| Compound | Symmetry | Case | expt. | Functional | Remark | Result |
|---|---|---|---|---|---|---|
| Cr8Ru | I4/mmm | - | - | r²SCAN | - | volume 13.0 Å³/atom |
| alpha-Cs2MoO4 | Pnma | - | formation enthalpy -1514 kJ/mol (298.15 K, solution calorimetry) | HSE06 | - | energy of formation -2.12 eV/atom |
| Hg2BeTe3 | No. 36 | Ar in an interstitial position (Ar_{i}) | - | r2SCAN+rVV10 | - | binding energy of one added Ar atom -1.87 eV; volume that one added Ar atom takes up 24.1 Å³; change of the cell's net moment with one Ar atom added 0.00 μB |
| Ni6Zn5Ga | No. 10 | - | - | r²SCAN | - | volume 11.6 Å³/atom |
| Cu2HgSnSe2S2 | No. 5 | - | - | HSE06+D3 | - | net moment 0.00 μB/atom |
| Sc12Co5Al | Immm | - | - | r²SCAN | - | net moment 0.00 μB/atom |
| Pb2GeO4 | No. 135 | - | - | r2SCAN+rVV10 | - | energy of formation -1.54 eV/atom |
| ZrIn | No. 123 | (110) slab | - | r2SCAN+rVV10 | - | work function 4.00 eV |
| YbAgAl2 | No. 166 | (0001) slab | - | RPBE | - | adsorption energy of C by RPBE 2.62 eV |
| TlSbF6 | No. 166 | - | - | r2SCAN+U | - | volume 16.7 Å³/atom |
| ZnMnTe2 | R3m | - | - | r2SCAN+rVV10 | - | shear modulus 17 GPa; Young's modulus 46 GPa |
| SrPH | No. 62 | - | - | HSE06 | - | computed least direct gap 1.61 eV; computed band gap with spin-orbit coupling 1.47 eV; density 3.15 g/cm³; energy above competing phases 9 meV/atom |
| AgPt5S8 | No. 216 | - | - | r²SCAN | - | volume 18.6 Å³/atom |
| BaLaCuSe3 | No. 62 | - | - | HSE06 | - | computed band gap 1.95 eV |
| LaZr4Se8 | No. 166 | - | - | r²SCAN | - | bulk modulus 49 GPa |
| CaTi2Rh3 | P4/mmm | - | - | r²SCAN | - | bulk modulus 132 GPa |
| chalcopyrite MgSiAs2 | No. 122 | - | - | derived from HSE06, and from the study of doping limits (r2SCAN+rVV10, against HSE06's band edges) | - | span between the two doping limits 1.70 eV |
| Sr3V2O8 | No. 166 | - | optical gap 3.75 eV (powder, diffuse reflectance edge) | DD-RSH-CAM with spin-orbit coupling | - | computed band gap 7.15 eV |
| Y2O3 | No. 148 | - | - | r²SCAN | - | net moment 0.00 μB/atom |
| TiMoAs2 | No. 26 | (110) slab, sites: 2 | - | the study of adsorption in the RPA (on RPBE's orbitals and structures) | - | energy of CO on one atom less that at its best other site, in the RPA -0.11 eV |
| CuZn2GaTe4 | No. 121 | (102) slab | - | the study of adsorption in HSE06 (starting from r2SCAN's structures) | at this coverage | adsorption energy of H by HSE06 0.69 eV |
| CuSi | No. 71 | (017) slab | - | PBEsol | - | work function 4.56 eV |
| D022-Mn3Ge | I4/mmm | (100) surface | - | r²SCAN | - | surface energy 1.56 J/m2 |
| CaNi2Si3 | C2/m | - | - | r²SCAN | - | bulk modulus 126 GPa |